Calculated properties

Crystal & Symmetry & System & lab value & Method & Remark & Result \\
\hline
ordered GaP$_{0.25}$Sb$_{0.75}$ & P-43m, #215 & - & - & LDA+SOC & - & calculated band-gap energy 0.0 eV \\
InGaBi2 & P3m1 & - & - & DFT (PBE) & - & E$_{form}$ 0.0 eV atom⁻¹ \\
Ga$_2$ScBN$_4$ & Pm, #6 & on the lattice of Ga2AlBN4 & - & DFT (PBEsol) & - & ⟨d$_{NN}$⟩ 1.724 Å; average distance from the Sc site to its 4 nearest neighbors 1.985 Å \\
Sc$_2$LaAlO$_6$ & R3, #146 & - & - & RPBE & - & mean atomic volume 13 Å³/atom \\
Ge2Bi2S2Te3 & Cm & - & - & PBE0@PBE & - & calculated band-gap energy 1.7 eV \\
Cd$_2$ZnSSe$_2$ & Cm, #8 & -1% biaxial strain in the (100) plane & - & DFT (PBEsol) & - & calculated minimum direct band gap 0.687 eV \\
Mg$_3$P$_2$ & P-3m1, #164 & - & Mg3P2 (Pn-3m): volume 20.75 Å³/atom (diffraction) & PBEsol+D3(BJ) & - & mean atomic volume 18 Å³/atom \\
HfTi3Si3Ge & Pm & - & - & PET-OMAD-S (machine-learned potential) & - & lowest zone-center optical phonon frequency (negative if imaginary) 122.6 cm-1 \\
ordered Ge$_{0.1}$Sn$_{0.9}$ & R3m, #160 & - & - & MACE-MPA-0 (machine-learned potential) & - & bulk modulus B 37 GPa \\
Sc$_3$GaC & Pm-3m, #221 & - & - & DFT (PBEsol) & - & longitudinal acoustic velocity (polycrystalline average) 7.458 km/s; transverse sound velocity v$_t$ of the polycrystalline aggregate 4.702 km/s; Debye temperature (elastic) 594.7 K \\
BiSbSeTe$_2$ & - & free-standing 2D crystal & - & HSE06@PBE & - & calculated band-gap energy 0.9 eV \\
Sr$_2$PbO$_4$ & I4/mmm, #139 & at 4 GPa & - & PET-OMat-S (machine-learned potential) & - & modulus of rigidity (Hill average) 55.75 GPa; polycrystalline Young's modulus (Hill) 143.4 GPa; elastic tensor component C$_{11}$ 197.7 GPa; elastic tensor component C$_{12}$ 44.86 GPa; elastic tensor component C$_{13}$ 75.72 GPa; elastic tensor component C$_{33}$ 225.8 GPa \\
VNbO$_4$ & Cmmm, #65 & spins alternating (001) planes & - & DFT (PBEsol) & - & D$_{calc}$ 5.360 g cm⁻³; ⟨d$_{NN}$⟩ 1.966 Å \\
TlMnLaMoO$_6$ & F-43m, #216 & on the lattice of TlMgLaMoO6 & - & DFT (PBE) & - & average DOS within approximately ±0.2 eV of the Fermi level 0.374 states/eV per atom; spin polarization near the Fermi level -1.27 %; largest local magnetic moment (spin contribution) 3.573 μB \\
InGaPAs & Pc & P1 order with 50% unlike pairs & - & PBE+D3 & doubtful: it includes the strain energy of another functional's geometry & configurational energy (I212121 ordering taken as zero) -5.897 meV atom⁻¹ \\
Pb4HgS5 & I-4m2 & - & - & PBE0 & - & calculated minimum direct band gap 2.255 eV \\
Mo2CoPdSi2 & R-3m & on the lattice of Mo2CoNiSi2 & - & DFT (PBEsol) & - & ⟨d$_{NN}$⟩ 2.353 Å; average distance from the Pd site to its 8 nearest neighbors 2.440 Å \\
Ca$_2$BiNbO$_6$ & Amm2, #38 & - & - & DFT (PBE) & without LO-TO splitting & highest optical phonon frequency at Γ 823 cm-1 \\
B20 RuSi & - & +3% biaxial strain in the (001) plane & - & DFT (PBEsol) & - & ΔE vs. the undeformed cell 21.12 meV atom⁻¹; average in-plane stress (tensile positive) 8.500 GPa \\
ScSbSe$_2$Te & R3m, #160 & - & - & GW (G0W0@PBE) & - & calculated minimum direct band gap 1.453 eV \\
BaSrTi$_2$O$_6$ & Fm-3m, #225 & +1.5% biaxial strain in the (001) plane & - & DFT (PBEsol) & doubtful & orientationally averaged effective hole mass (harmonic average) 1.145 m_0 \\
InScN2 & P-4m2 & +1% biaxial strain in the (001) plane & - & DFT (PBEsol) & - & out-of-plane strain normal to (001) -1.512 % \\
PtReS$_2$Se$_2$ & P3m1, #156 & - & - & DFT (PBE) & - & average DOS within approximately ±0.2 eV of the Fermi level 0.784 states/eV per atom \\
Th$_2$BiN$_2$ & I4/mmm, #139 & at 2 GPa & - & DFT (PBEsol) & without LO-TO splitting & highest optical phonon frequency at Γ 557 cm-1 \\